First-principles data

CuS$_2$Y (P3m1, trigonal), at the lattice parameters of YCuSe$_2$ / DFT-r2SCAN / computed smallest direct gap 1.974 eV
Sr3AlO (Pm-3m), on the lattice of Sr3InO / DFT (LDA) / lowest optical phonon at the zone centre (negative if imaginary) 83.12 cm⁻¹
AlInMgSc (Pmmm, orthorhombic) / OFR2 / density of states within about 0.2 eV of the Fermi level 0.323 states/eV per atom / mean Fermi velocity 7.231 10⁵ m/s
Ca$_4$O$_5$Zn (I4, tetragonal) / vdW-DF3-opt1 / electron effective mass 0.41 electron masses
monoclinic Pd2S2IBr3 (Pm, #6) / rVV10 / lowest optical phonon at the zone centre (negative if imaginary) -81.21 cm⁻¹
AlMgPt$_2$ (I4/mmm, tetragonal) / DFT-PBEsol / lowest optical phonon at the zone centre (negative if imaginary) 73.22 cm⁻¹ / resistivity from phonons at 300 K (in the basal plane) 5.280 μΩ cm / resistivity from phonons at 300 K (along c) 2.938 μΩ cm / electron-phonon coupling constant λ 0.211 / electrons' mean free path at 300 K 36.60 nm
AsCd$_2$I (I$\bar{4}$2d, tetragonal) / DFT-PBEsol / volume 33 Å³ per atom
LuYTa2O8 (P2) / DFT-PBEsol / lowest optical phonon at the zone centre (negative if imaginary) 106.7 cm⁻¹ / mean electronic relative permittivity 4.750 / long-wavelength refractive index (mean over directions) 2.179
CaMgO2 (Pmmn), +0.8% biaxial strain in the (001) plane / DFT-r2SCAN / lowest optical phonon at the zone centre (negative if imaginary) 57.14 cm⁻¹ / mean electronic relative permittivity 3.373 / long-wavelength refractive index (mean over directions) 1.837
Zr2Ni2Sn (Cmmm), +1.5% biaxial strain in the (010) plane / DFT (LDA) / volume 17 Å³ per atom; vs experiment: unstrained Zr2Ni2Sn (P4/mbm): volume = 17.05 Å³/atom (diffraction)
tin disulfide (R$\bar{3}$m, rhombohedral), +0.8% (0001) biaxial strain / rVV10 / lowest optical phonon at the zone centre (negative if imaginary) 25.40 cm⁻¹
Ba$_2$BiO$_6$Os (R$\bar{3}$, rhombohedral), uniaxial strain ε = -1.5% along [1$\bar{1}$00] / rev-vdW-DF2 (remark: not the ground state) / magnetic moment 0.3 μB per atom